C6H7NO5 (P-1): calculated and measured properties

Volume: lab: 9.39 Å³/atom (273 K, diffraction) | calculated: r2SCAN+rVV10 8.67 Å³/atom